Calculated properties

ordered Ba0.75Ca0.25S [Cmmm]
functional: DFT (PBEsol)
θ_D^el: 279.4 K

In2Ga2PAs3 [P3m1], at 4 GPa
functional: rMS-RPBEl
average volume per atom: 24 Å3/atom

Mn2CoGa [F-43m], +3.6% biaxial strain in the (001) plane, other dimensions held
functional: HSE06 hybrid DFT
magnetic moment: 2.6 μ_B/atom
experiment: unstrained Mn2CoGa (F-43m): saturation moment per atom = 0.5125 μB (polycrystal, 5 K, SQUID VSM magnetisation)

MgMoN2 [P6_3/mmc]
functional: r2SCAN meta-GGA
unit-cell parameter a: 2.909 Å
lattice constant c: 10.53 Å
mass per unit volume: 6.382 g cm⁻³
mean nearest-neighbour distance: 2.126 Å
shortest Mg–neighbor distance in the first coordination shell: 2.150 Å
d_max from Mg to its first coordination shell: 2.150 Å
experiment: a = 2.911, c = 10.55 Å (powder XRD)

pyrite-type MgTe2
functional: rMS-RPBEl
average volume per atom: 30 Å3/atom
experiment: volume = 28.89 Å³/atom (diffraction)

BrINbO [P1]
functional: HSE06+D3(BJ)
electron effective mass: 0.91 m_0

O4Pb3 [Pbam], uniaxially strained by +4.5% along [010]
functional: HSE06 hybrid DFT
calculated lowest direct bandgap: 2.543 eV

CuInPd2 [P4/mmm]
functional: DFT-LDA
density of electronic states g(E) within roughly 0.2 eV on either side of the Fermi level: 0.236 states/eV per atom
average v_F: 6.342 10⁵ m/s

Cu2GeSTe3Zn [Cm], uniaxially strained by +3.6% along [010]
functional: r2SCAN meta-GGA
total energy per atom referenced to zero strain: 7.488 meV/atom
axial stress under uniaxial loading (tensile positive): 2.641 GPa

AlHKSb [R3m], -2% isotropic strain within the (0001) plane
functional: r2SCAN meta-GGA
average volume per atom: 25 Å3/atom

Al8NP7 [P-4m2], at 1.5 gigapascals
functional: r2SCAN meta-GGA
unit-cell parameter a: 7.511 Å
lattice constant c: 5.268 Å
mass per unit volume: 2.496 g cm⁻³
mean nearest-neighbour distance: 2.215 Å
shortest Al–neighbor distance in the first coordination shell: 1.979 Å
d_max from Al to its first coordination shell: 2.370 Å

Ga2HfLa [Cmmm]
functional: rVV10
density of electronic states g(E) within roughly 0.4 eV on either side of the Fermi level: 0.819 states/eV per atom

AlCo2IrPt2 [P4mm]
functional: TPSS
magnetic moment: 0.6 μ_B/atom

ordered Si0.1Ge0.9 [I-4m2], uniaxially strained by -1.6% along [110]
functional: PET-OMAD-S (machine-learned potential)
total energy per atom referenced to zero strain: 1.361 meV/atom
axial stress under uniaxial loading (tensile positive): -1.212 GPa

AlGa2P3 [C222]
functional: GW (G0W0@r2SCAN)
calculated lowest direct bandgap: 2.336 eV

HfPtS6Sn [P3m1]
functional: HSE06 hybrid DFT
electron effective mass: 0.52 m_0

SnTaNbSO5 [Cm]
functional: r2SCAN meta-GGA
harmonic average of the effective mass of holes over crystal directions: 0.804 m_0

BeCs4P2 [R-3m]
functional: r2SCAN meta-GGA
harmonic average of the effective mass of holes over crystal directions: 1.305 m_0

PbB2HfO6 [R-3]
functional: MS-B86bl
remark: doubtful
electron effective mass: 1.00 m_0

zincblende MgSe, +1.2% isotropic strain within the (111) plane
functional: r2SCAN meta-GGA
lowest zone-center optical phonon frequency (negative if imaginary): 265.6 cm⁻¹
average high-frequency dielectric constant: 4.240
mean long-wavelength refractive index: 2.059
birefringence n_∥ − n_⊥ relative to the optic axis: -0.005
experiment: unstrained MgSe (rock salt, Fm-3m): refractive index = 2.44 (at 589 nm); unstrained MgSe (rock-salt, Fm-3m): electronic permittivity = 5.95

AgLaTe [P4/nmm], uniaxially strained by -0.75% along [100]
functional: r2SCAN meta-GGA
average volume per atom: 30 Å3/atom

ordered InAs0.25Sb0.75 [R3m]
functional: HSE06 hybrid DFT
average volume per atom: 33 Å3/atom

4H-SZn [P6_3mc]
functional: HSE06+BSE
n at 589 nm including e–h interaction: 2.615
experiment: SZn (cubic, F-43m): refractive index = 2.36 (polycrystal, at 600 nm, CVD, hot isostatically pressed, multispectral grade)

AuLiCuPSe4 [I-4], +1% uniaxial strain along [001]
functional: r2SCAN meta-GGA
total energy per atom referenced to zero strain: 0.197 meV/atom
axial stress under uniaxial loading (tensile positive): 0.289 GPa

akimotoite (MgSiO3) [R-3]
functional: rigid-ion Morse (force field)
average volume per atom: 9 Å3/atom
experiment: volume = 8.75 Å³/atom (diffraction)

CHf3Sn [Pm-3m]
functional: PET-OMat-S (machine-learned potential)
K_0: 136 GPa

AsBeNa [P-6m2]
functional: PET-OMAD-S (machine-learned potential)
lowest zone-center optical phonon frequency (negative if imaginary): 124.1 cm⁻¹

Ge3Ni2O8 [C2/m]
functional: DFT (PBEsol)
remark: doubtful
harmonic average of the effective mass of holes over crystal directions: 2.003 m_0

Cl6HfLi2 [R-3]
functional: r2SCAN+rVV10
calculated bandgap: 4.5 eV

Hf2NZr [Immm]
functional: r2SCAN meta-GGA
E_form: -1.0 eV/atom

Br6CsIn2Y [R3]
functional: DFT (PBEsol)
elastic tensor component C33: 12.90 GPa
elastic tensor component C44: 4.54 GPa
ω_max(Γ) of the simulation cell: 179.0 cm⁻¹
Voigt-Reuss-Hill Poisson ratio ν_VRH: 0.428
polycrystalline P-wave velocity: 1.985 km/s
transverse acoustic velocity v_T in polycrystalline form: 0.706 km/s

BaMgTe2 [R3m]
functional: r2SCAN meta-GGA
harmonic average of the effective mass of holes over crystal directions: 0.324 m_0